AgGaO2 (space group Pna21), (100) surface, 5.5 Å film by PBEsol => calculated band gap Eg 0.87 eV; vs measured: bulk AgGaO2 (Pna21): band gap 2.2 eV (powder)